DFT results

r2SCAN run on C15 Co₂Yb, biaxial ε_∥ = +1%, (001) plane finished: V/N = 14.9 A^3/atom; vs experiment: unstrained Co2Yb (Fd-3m): volume = 15.04 Å³/atom (diffraction)
LDA run on HfZr3C in Pm-3m, on the lattice of HfZr3O finished: DOS within ~0.2 eV of E_F = 0.976 states/eV per atom
r2SCAN run on Zn₂CdMgTe₄ in Cm, no. 8 finished: hole conductivity effective mass (directional harmonic mean) = 0.292 mₑ, highest Gamma-point phonon wavenumber of the calculated cell = 260.9 cm⁻¹
PBEsol run on ZnMgCd₄Se₅Te in Cm, no. 8 (remark: without LO-TO splitting) finished: highest optical phonon frequency at Γ = 290 cm⁻¹
r2SCAN run on CdBaOPo in P6₃mc, no. 186, biaxial ε_∥ = +1.5%, (10-10) plane (remark: doubtful) finished: static k value = 13.4
MACE-MPA-0 (machine-learned potential) run on SnTaHf₂ in Cmcm, no. 63 (remark: without LO-TO splitting) finished: highest optical phonon frequency at Γ = 165 cm⁻¹
MACE-MPA-0 (machine-learned potential) run on MnVNb₂ in Fm-3m, no. 225 finished: V/N = 15.1 A^3/atom
HSE06 run on Ca2NbO4 in I4/mmm finished: V/N = 13.4 A^3/atom